Computed values

Calculations on Ti2Co3Ir (R-3m) with PBEsol yield a volume of 12.6 Å³/atom.
With r2SCAN, we obtain for SnMgCl$_{6}$ (#149) a volume of 23.2 Å³/atom.
Calculations on Ta$_{3}$ZrBe$_{8}$ (#69) with PET-OMat-S (machine-learned potential) yield a volume of 11.9 Å³/atom.
With PET-OMAD-S+D3(BJ) (machine-learned potential), we obtain for Cd3Zn5Te8 (R3m) (at 1.5 GPa) a volume of 28.3 Å³/atom.
Calculations on Y$_{2}$Si$_{2}$O$_{7}$ (#227) (-1% uniaxial strain along [110]) with PET-MAD-S 1.6 (machine-learned potential) yield a volume of 10.1 Å³/atom. Measurements on unstrained Y2Si2O7 (C2/m) find a volume of 12.91 Å³/atom (100 K, diffraction).
With PBEsol, we obtain for CV$_{2}$ (#164) (-1% biaxial strain in the (11-20) plane) a volume of 10.4 Å³/atom. In experiments on unstrained CV2 (Pbcn), the volume is 10.99 Å³/atom (diffraction).
Calculations on NiPtCo$_{6}$ (#12) (-2.4% uniaxial strain along [100]) with PET-OMat-S (machine-learned potential) yield a volume of 11.4 Å³/atom.
Calculations on Zn$_{3}$Pt$_{4}$Mg (#139) (+1.2% biaxial strain in the (100) plane) with r2SCAN yield a volume of 14.6 Å³/atom.
With PBEsol, we obtain for Hg$_{4}$PbSeTe$_{4}$ (#44) a volume of 35.4 Å³/atom.
With r2SCAN, we obtain for Ni$_{3}$PtBa$_{2}$ (#166) (-2% uniaxial strain along [0001]) a volume of 18.6 Å³/atom.
Calculations on GaAl$_{4}$Sb$_{5}$ (#82) with r2SCAN yield a volume of 29.4 Å³/atom.
Calculations on C$_{20}$H$_{28}$Br$_{2}$O$_{4}$ (#14) (at 2 GPa) with rVV10 yield a volume of 8.4 Å³/atom. Experimentally, C20H28Br2O4 (P21/c) at ambient pressure has a volume of 9.72 Å³/atom (100 K, diffraction).
With r2SCAN, we obtain for Al$_{4}$Fe$_{5}$Cr (#123) (remark: doubtful: the cell isn't fully relaxed) a volume of 11.7 Å³/atom.
With r2SCAN, we obtain for brownmillerite-type Al$_{2}$Ca$_{2}$O$_{5}$ (at 8 GPa) a volume of 10.8 Å³/atom.
Calculations on Sc$_{2}$Ba$_{2}$S$_{5}$ (#46) with PET-OMAD-S (machine-learned potential) yield a volume of 26.6 Å³/atom.
With SevenNet-l3i5 (machine-learned potential), we obtain for MoW$_{3}$O$_{12}$ (#107) a volume of 14.5 Å³/atom.
With BEEF-vdW, we obtain for Zr2SnSSe5 (Cm) a volume of 28.5 Å³/atom.
Calculations on Al$_{6}$IrNi$_{3}$Pt$_{2}$ (#38) with PET-OMat-S (machine-learned potential) yield a volume of 13.2 Å³/atom.
With EAM (force field), we obtain for Au$_{2}$Ni (#65) (remark: doubtful: it relaxed to a cell whose proportions differ from the given one's by over 8%) a volume of 15.1 Å³/atom.
With r2SCAN, we obtain for Ga$_{2}$Ru (#123) a volume of 16.2 Å³/atom.
Calculations on K$_{2}$O (#62) with r2SCAN yield a volume of 19.8 Å³/atom. Experiment gives K2O (Fm-3m) a volume of 22.22 Å³/atom (diffraction).
Calculations on HfZrSi (#139) with PET-OMat-S (machine-learned potential) yield a volume of 19.4 Å³/atom.
With PET-MAD-S 1.6 (machine-learned potential), we obtain for GeSi$_{3}$C$_{3}$Sn (#156) (-1% uniaxial strain along [0001]) a volume of 13.9 Å³/atom.
Calculations on Al$_{7}$InN$_{2}$Sb$_{6}$ (#25) with PET-OMAD-S (machine-learned potential) yield a volume of 22.7 Å³/atom.
Calculations on YScSe2O6F2 (Pm) (-0.8% biaxial strain in the (010) plane) with r2SCAN yield a volume of 15.3 Å³/atom.
Calculations on Ni$_{2}$Co (#12) (-1% uniaxial strain along [010]) with PET-OMat-S (machine-learned potential) yield a volume of 10.7 Å³/atom.
Calculations on In$_{4}$Mn$_{3}$PdY$_{2}$ (#115) with HSE12 yield a volume of 22.9 Å³/atom.
With r2SCAN, we obtain for Zn$_{2}$SeO (#115) a volume of 16.4 Å³/atom.
Calculations on Nb$_{2}$Sn$_{2}$O$_{7}$ (#12) with PBEsol yield a volume of 13.9 Å³/atom.
Calculations on C12H12CrO6 (R3) (at 0.5 GPa) with PET-OMAD-S+D3(BJ) (machine-learned potential) yield a volume of 9.3 Å³/atom. In experiments on C12H12CrO6 (R3) at ambient pressure, the volume is 10.30 Å³/atom (293 K, diffraction).
Calculations on WTa$_{3}$CN$_{2}$ (#44) with PET-OMAD-S (machine-learned potential) yield a volume of 11.5 Å³/atom.
With r2SCAN+D3(BJ), we obtain for C12H8AuN5O3 (C2) (-1.5% biaxial strain in the (001) plane) a volume of 11.1 Å³/atom.